Simulation summary

PBE run on In4AlP5 [#8], point defect Ge_{P} (site 1 of 5), substituted fraction x = 1/15 finished: lattice constant a = 7.180 Å, lattice constant b = 4.149 Å, lattice constant c = 17.18 Å, mean distance from the doped site to its 4 nearest neighbours = 2.603 Å, change in volume per atom = 0.823 %
PBEsol run on InBNSb [#156], point defect Si_{N}, (0001) biaxial strain ε∥ = -1.2% (ordered-cell indexing), 25% Si finished: lattice constant a = 3.555 Å, lattice constant c = 6.394 Å, mean distance from the doped site to its nearest neighbour = 1.946 Å, change in volume per atom = 4.031 %
r2SCAN run on stannous tungstate [#109] finished: lattice constant a = 6.657 Å, lattice constant c = 6.503 Å, density = 8.449 g/cm³, mean distance to the nearest neighbour = 2.005 Å, shortest distance between two atoms = 1.977 Å
PBEsol run on bismuth oxyselenide [#69] finished: lattice constant a = 5.475 Å, lattice constant b = 5.481 Å, lattice constant c = 12.15 Å, density = 9.633 g/cm³, mean distance to the nearest neighbour = 2.503 Å, mean distance from Bi to its 4 nearest neighbours = 2.314 Å
PBEsol run on calcium diazenide [#139] finished: lattice constant a = 3.548 Å, lattice constant c = 5.914 Å; vs expt.: a = 3.575, c = 5.984 Å (298 K, powder X-ray diffraction)
PBE run on Pt4GeSi3 [#6] finished: lattice constant a = 5.709 Å, lattice constant b = 3.648 Å, lattice constant c = 6.052 Å, β of the conventional cell = 90.16 °
r2SCAN run on Ba3S2Se [#187], point defect La_{Ba} (next to 3 S and 3 Se), with 8.33% lanthanum finished: lattice constant a = 4.486 Å, lattice constant c = 11.50 Å, mean distance from the doped site to its 6 nearest neighbours = 3.047 Å, change in volume per atom = -2.348 %
PBEsol run on MgZn3O4 [#156], biaxially strained by -2% in the (0001) plane finished: lattice constant a = 3.186 Å, lattice constant c = 10.57 Å
PBE run on SnGe3Si8 [#156] finished: lattice constant a = 3.986 Å, lattice constant c = 19.55 Å
PBEsol run on Li3Mg3Ag2 [Amm2], Cd substituting for Li (site 1 of 2), 1 in 12 finished: lattice constant a = 4.804 Å, lattice constant b = 5.864 Å, lattice constant c = 10.26 Å, mean distance from the doped site to its 12 nearest neighbours = 2.951 Å, change in volume per atom = 0.226 %
PBE run on MgCd5S3Te3 [#6], point defect Al_{Cd} (site 4 of 5), with 10% aluminum finished: lattice constant a = 7.645 Å, lattice constant b = 4.428 Å, lattice constant c = 10.76 Å, mean distance from the doped site to its 4 nearest neighbours = 2.596 Å, change in volume per atom = 0.204 %
PBE+D3(BJ) run on 6R-tantalum(IV) sulfide finished: lattice constant a = 3.316 Å, lattice constant c = 34.84 Å, density = 7.360 g/cm³, mean distance to the nearest neighbour = 2.464 Å, mean spacing of the layers = 5.807 Å; vs expt.: a = 3.34 Å (6R); TaS2 (phase not stated): density 6.86 g/cm³